C6H10N2S2 (C2/c): calculated and measured properties

Volume. Measurements give 10.29 Å³/atom (293 K, diffraction). Calculations give 9.64 Å³/atom with r2SCAN+rVV10.